Simulation summary

ZrPb2O2Se2 (I4/mmm) by mBEEF → theoretical band gap 1.55 eV
CaFeSb2 (P4/nmm), at 1 GPa by r2SCAN meta-GGA → volume 24.1 Å³ per atom
Pt3ZrGe4 (Pm) by r2SCAN meta-GGA → density of states within about 0.2 eV of the Fermi level 0.503 states/eV per atom
Pt2MoW (P4/mmm) by RPA@r2SCAN → formation energy -0.26 eV per atom
Co2PdPtMn8 (C2/m) by MACE-MPA-0 (machine-learned potential) → bulk modulus 76 GPa
Zn2CdMn (I4/mmm) by DFT-LDA → bulk modulus 108 GPa
Au2In2Sb (P-3m1), +1% biaxial strain in the (0001) plane by r2SCAN meta-GGA (remark: doubtful) → longest distance from Au to its first shell of neighbours 2.993 Å
Na2FeC5N6H4O3 (Pnnm), -3% biaxial strain in the (001) plane, other dimensions held by DFT (PBEsol) → theoretical smallest direct gap 2.369 eV; vs measured: unstrained Na2FeC5N6H4O3 (Pnnm): optical gap = 2.45 eV (single crystal, along a, 100 K, polarized absorption)